As measured, Na2MoO4 (Fd-3m) has a formation enthalpy of -1468.1 kJ/mol (298 K). When cubic sodium molybdate is calculated with PET-OMATPES (a learned potential that was trained on r2SCAN), at its own relaxed structure and not DFT's, the heat of formation is -2.24 eV atom⁻¹.
We ran r2SCAN0 on columbite manganese niobate (remark: in its own antiferromagnetic order) and found that its net spin moment is 0.00 μB/atom.
We ran evGW0 on NbS<sub>2</sub>Cl<sub>2</sub> (C2/m, no. 12) (geometry: r2SCAN-rVV10) and found that its calculated lowest direct bandgap is 3.03 eV.
Experimentally, La3Se4 (I-43d) has a = 9.06 Å (diffraction). We ran GGA-PBEsol on Th3P4-type La<sub>3</sub>Se<sub>4</sub> and found that its cell parameter a is 8.948 Å.
We ran r²SCAN on PbO-type iron(II) selenide (remark: in its own antiferromagnetic order) and found that its net spin moment is 0.00 μB/atom.
Measurements on PbFe12O19 (P63/mmc) find a = 5.889, c = 23.07 Å. When lead hexaferrite (PbFe<sub>12</sub>O<sub>19</sub>) is calculated with GGA-PBE, the cell parameter a is 5.864 Å and the c lattice constant is 23.112 Å.
Experimentally, SbO2 (Pna21) has a = 5.436, b = 4.81, c = 11.76 Å (diffraction, on the paper's own axes). We ran HSE on α-diantimony tetroxide and found that its cell parameter a is 5.458 Å, its b is 4.839 Å and its c lattice constant is 11.831 Å.
We ran r2SCANh on Rh<sub>3</sub>Nb (Pm-3m, no. 221) and found that its heat of formation is -0.66 eV atom⁻¹.
In the lab, YbP (Fm-3m) shows a = 5.554 Å (NaCl type). When rock-salt ytterbium phosphide is calculated with optB86b-vdW, the cell parameter a is 5.572 Å.
When Re<sub>3</sub>B (Cmcm, no. 63) is calculated with GGA-PBEsol (remark: from a calculation that gave no moduli), the elastic modulus C<sub>11</sub> is 623 GPa, the elastic modulus C<sub>12</sub> is 284 GPa, the elastic modulus C<sub>13</sub> is 277 GPa, the elastic modulus C<sub>33</sub> is 593 GPa, the elastic modulus C<sub>44</sub> is -45.0 GPa and the elastic modulus C<sub>66</sub> is 246 GPa.
Measurements on MgB4 (Pnma) find a formation enthalpy of -73.67 kJ/mol, or -0.1527 eV/atom (calorimetry). We ran BLYP on magnesium tetraboride (Pnma, no. 62) and found that its heat of formation is -0.18 eV atom⁻¹.
Measurements on In3Tm (Pm-3m) find a = 4.549 Å (diffraction). When AuCu3-type In<sub>3</sub>Tm is calculated with revTPSS, the cell parameter a is 4.521 Å.
We ran DFT-LDA on GdPd3 (Pm-3m) and found that its site-resolved spin magnetic moment of Gd is 6.91 μB.
Measurements on Zn2GeO4 (R-3) find a band gap of 4.4 eV (powder, diffuse reflectance). We ran B3LYP on Zn2GeO4 (R-3) and found that its calculated energy gap is 4.17 eV.
As measured, Ni2B (I4/mcm) has a formation enthalpy of -63.8 kJ/mol (tetragonal, 298 K). We ran GGA-PBE on dinickel boride (I4/mcm, no. 140) and found that its heat of formation is -0.29 eV atom⁻¹.
When monoclinic molybdenum dioxide (P2<sub>1</sub>/c, no. 14) is calculated with r2SCAN+rVV10, the site-resolved spin magnetic moment of Mo is 0.00 μB.